Calculated properties

Compound	Space group	Theory	ρ_calc [g/cc]	Average nearest-neighbor distance [Å]	Unit-cell edge length a [Å]	Lattice parameter c [Å]	avg. NN distance at the Si site (4 neighbors) [Å]	measured
LiBSiO4	I-4	r2SCAN	2.771	1.570	4.391	6.829	1.630	a = 4.379, c = 6.778 Å (single crystal, single-crystal diffraction)